Compound  Space group  Case  Method  Remark  Index of refraction  Birefringence Δn  experiment
CaTa2O6  Pnma  with r2SCAN cell and atomic positions  r2SCAN with independent particles and HSE06's gap, at long wavelengths  -  2.07  0.0797  -
stibiocolumbite (NbSbO4)  -  -  BLYP  of the electrons alone, at long wavelengths  2.36  0.0519  refractive index = 2.44 (stibiocolumbite, at 589 nm, middle principal value)
BiTeI  P3m1  -  HSEsol  of the electrons alone, at long wavelengths  3.25  0.791  -
SmNbO4  C2/c  -  PBE0  of the electrons alone, at long wavelengths  2.04  0.0984  -
BaSi2O5  Pnma  structure from r2SCAN with the rVV10 vdW correction  r²SCAN  of the electrons alone, at long wavelengths  1.63  0.0292  refractive index = 1.617 (sanbornite (β, orthorhombic), at 589 nm, single value for biaxial crystal)
kyawthuite (BiSbO4)  -  -  HSEsol  of the electrons alone, at long wavelengths  2.17  0.100  -
monazite NdPO4  -  -  HSE06  of the electrons alone, at long wavelengths  1.78  0.0676  refractive index = 1.86 (monazite, at 589 nm, greatest principal value, natural mineral)
cubic GeTe  Fm-3m  -  BLYP  of the electrons alone, at long wavelengths  7.38  0.000  GeTe (distorted rock-salt, R3m): refractive index = 6 (electronic part, low-frequency (long-wavelength) limit)
defect stannite HgIn2Te4  -  structure from r2SCAN with the rVV10 vdW correction  HSE06  on the structure from r²SCAN+rVV10, of the electrons alone, at long wavelengths  3.03  0.0181  -
8H hexagonal perovskite LiBa4Ta3O12  -  -  r2SCAN0  of the electrons alone, at long wavelengths  1.99  0.0560  -
Li2SO4·H2O  P21  -  PBE0  of the electrons alone, at long wavelengths  1.46  0.0275  refractive index = 1.4863 (at 589 nm, greatest principal value), size of the birefringence = 0.024 (single crystal, at 1064 nm)
rhombohedral KIO3  -  -  r2SCANh  of the electrons alone, at long wavelengths  1.79  0.131  KIO3 (triclinic, P1): refractive index = 1.832 (single crystal, at 500 nm, greatest principal value)
Ba2ZnWO6  Fm-3m  -  BLYP  of the electrons alone, at long wavelengths  2.19  0.000  -
calcite CaCO3  R-3c  structure from r2SCAN with the rVV10 vdW correction  r²SCAN  of the electrons alone, at long wavelengths  1.63  0.173  refractive index = 1.63 (powder, filler pigment), size of the birefringence = 0.169 (calcite, single crystal, representative value for natural mineral)
rhombohedral Sb2Te3  R-3m  -  revPBE  it relaxed far from the starting structure; of the electrons alone, at long wavelengths  4.25  3.19  refractive index = 9 (trigonal)
rock-salt NaF  -  -  PBE  of the electrons alone, at long wavelengths  1.36  0.000  refractive index = 1.3319 (at 405 nm)
cubic SrCl2  -  structure from r2SCAN with the rVV10 vdW correction  r2SCAN+rVV10 with independent particles and HSE06's gap, at 589 nm  -  1.71  0.000  refractive index = 1.65 (at 589 nm)
rock-salt NaBr  Fm-3m  -  PBE  of the electrons alone, at long wavelengths  1.68  0.000  refractive index = 1.6412 (at 589.3 nm)
rhombohedral B4C  R-3m  -  PBEsol  of the electrons alone, at long wavelengths  2.90  0.292  refractive index = 3.231 (trigonal, at 589 nm)
cubic double perovskite Ba2YTaO6  -  -  B3LYP  of the electrons alone, at long wavelengths  2.00  0.000  -
α-SnSe  Pnma  -  LDA  of the electrons alone, at long wavelengths  5.10  0.772  refractive index = 3.8 (at 589 nm)
galena (PbS)  Fm-3m  structure from r2SCAN with the rVV10 vdW correction  PBEsol  on the structure from r²SCAN+rVV10, of the electrons alone, at long wavelengths  4.32  0.000  refractive index = 4.3 (at 632 nm, 298 K)
ZnO  -  -  r2SCANh  of the electrons alone, at long wavelengths  1.98  0.0159  refractive index = 2.008 (zincite, at 589 nm), size of the birefringence = 0.016 (zincite, at 589 nm, uniaxial positive)
Ba3MgNb2O9  P-3m1  -  PBE0  of the electrons alone, at long wavelengths  2.06  0.0294  -